Formula & Space group & Case & Functional & Cell volume per atom [Å³/atom] & experimental value \\
\hline
Sn3ZnS4 & R-3m & - & PBE & 23 & - \\
InScYN3 & P3m1 & - & r²SCAN & 13 & - \\
HfTaVC3 & P3m1 & - & PBEsol & 11 & - \\
ordered AlP0.75As0.25 & I-42m & -1% biaxial strain in the (001) plane & GFN1-xTB (tight binding) & 21 & - \\
Ba2LaCu3O7 (LaBCO) & Pmmm & - & PBEsol & 14 & - \\
Sn2CGe & R3m & -1.5% biaxial strain in the (10-10) plane & SevenNet-0 (machine-learned potential) & 21 & - \\
PdPt3GeSi3 & Pm & -1.2% uniaxial strain along [010] & PET-OMat-S (machine-learned potential) & 16 & - \\
Sr2H2ClBr & P4mm & -1.6% uniaxial strain along [100] & LDA & 19 & - \\
B2 NbRu & Pm-3m & - & rSCAN & 16 & volume 16.14 Å³/atom (diffraction) \\
ZrAl2SrO6 & R32 & - & r²SCAN & 10 & - \\
Ti4CN3 & Pm-3m & - & PBEsol & 9 & - \\
Au6SbAsO8 & P23 & - & PBEsol & 14 & - \\